With HSEsol, we obtain for SnGeC₂O₈ [Cmm2, #35] (lattice parameters set to SnGeSi₂O₈ values) a calculated band gap of 4.53 eV.
With PBE, we obtain for HfSiC₂ [Pmm2, #25] a calculated band gap of 0.00 eV.
Calculations on NbWSSe₃ [P3m1, #156] (+1% (0001) biaxial strain, out-of-plane dimension fixed) with LDA yield a calculated band gap of 0.00 eV.
Calculations on Sn₃Se₂Te [I4/mmm, #139] (lattice parameters set to Pb₃Se₂Te values) with HSE06 (remark: doubtful: the step to a band edge, which was taken from another method's bands, may not hold here) yield a calculated band gap of 0.00 eV.
With revPBE+D3(BJ), we obtain for orthorhombic zinc germanium dinitride a calculated band gap of 1.96 eV. In the lab, it shows a band gap of 3.2 eV (powder, diffuse reflectance at room temperature).
With HSE06@PBE, we obtain for a sheet of GeSb2Te4 (+1% uniaxial strain along a shortest lattice vector) a calculated band gap of 1.12 eV.
With PBE, we obtain for γ′-Fe₃PdN ((001)-plane biaxial strain: +1.2%) a calculated band gap of 0.00 eV.
With LAK, we obtain for Ru₂CuNi [Pmmm, #47] ((001)-plane biaxial strain: +3%) a calculated band gap of 0.00 eV.
Calculations on CsCNS [Pnma, #62] with HSE06@PBE yield a calculated band gap of 5.41 eV.
Calculations on Sn₂SSe [Pmn2₁, #31] ((010)-plane biaxial strain: -1%) with GW (G0W0@PBE) yield a calculated band gap of 0.73 eV.
With PBEsol, we obtain for SnGe3S4 [Pm] (remark: doubtful: the gap is so narrow that the bands may be crossed or inverted) a calculated band gap of 0.03 eV. Experiment gives Ge0.75Sn0.25S (Pnma) a band gap of 1.4 eV (nanostructure, diffuse reflectance).
With PBEsol, we obtain for Sc₂InGa₃N₆ [Pm, #6] ((001)-plane biaxial strain: +2%) a calculated band gap of 0.19 eV.
Calculations on GeSiO₄ [I4₁md, #109] with HSE06@PBE yield a calculated band gap of 4.99 eV.
With PBE, we obtain for CaZrSi2 [Amm2] (+2% biaxial strain in the (001) plane) a calculated band gap of 0.00 eV.
Calculations on Zr₂MoCN₂ [P3m1, #156] with LAK yield a calculated band gap of 0.00 eV.
Calculations on GaBNP [P3m1, #156] with optB88-vdW yield a calculated band gap of 0.00 eV.
Calculations on HfTiO4 [Pmmm] with PBE yield a calculated band gap of 1.88 eV. When HfTiO4 (orthorhombic, Pbcn) is measured, the optical gap is 3.42 eV (film, annealed, indirect allowed transition, XPS Hf:Ti 0.38:0.62, optical absorption).
With PBEsol, we obtain for ullmannite (nickel antimonide sulfide) ((001)-plane biaxial strain: +1.6%) a calculated band gap of 0.00 eV. As measured, unstrained NiSbS (P213) has a band gap of 0 eV (metallic, no gap).
Calculations on WTeO₆ [Pmma, #51] with r2SCAN yield a calculated band gap of 0.72 eV.
With TPSS, we obtain for Lu₂YAlO₆ [I4/m, #87] a calculated band gap of 2.87 eV.
Calculations on CaInAlO4 [R3m] with PBE yield a calculated band gap of 2.20 eV.
With revTPSS, we obtain for elemental ruthenium (Ru) a calculated band gap of 0.00 eV. Experiment gives Ru (P63/mmc) a band gap of 0 eV (a metal, no gap).
Calculations on carborundum (SiC) [P3m1, #156] with HSE06@PBE yield a calculated band gap of 2.67 eV. As measured, SiC (α (hexagonal), P63mc) has a band gap of 3.0 eV.
With optB88-vdW, we obtain for TiNbAl₂ [Fm3̄m, #225] (lattice parameters set to TiNbRu₂ values) a calculated band gap of 0.00 eV.
Calculations on Pb₂TiRuO₆ [Pmm2, #25] with vdW-DF-cx yield a calculated band gap of 0.00 eV.
With PW91, we obtain for Pt₂GeSi [Pmn2₁, #31] ((010)-plane biaxial strain: -1%) a calculated band gap of 0.00 eV.
With PBE, we obtain for a sheet of vanadium(IV) telluride (VTe₂) a calculated band gap of 0.24 eV.
Calculations on FeAlO₃ [R32, #155] (under 2 GPa) with HSE03 yield a calculated band gap of 3.63 eV.
Calculations on TiPtSi [F4̄3m, #216] with PBEsol yield a calculated band gap of 0.90 eV.
Calculations on fergusonite lanthanum orthoniobate with HSE06@PBE yield a calculated band gap of 5.58 eV. When it is measured, the band gap is 4.35 eV (monoclinic fergusonite, powder, UV-vis diffuse reflectance).
With LDA, we obtain for CoAg [P3m1, #156] ((0001)-plane biaxial strain: -1.5%) a calculated band gap of 0.00 eV.
Calculations on Hf₂PtNiGe₂ [P4̄m2, #115] ((001)-plane biaxial strain: +1%) with GW (G0W0@PBE) yield a calculated band gap of 0.77 eV.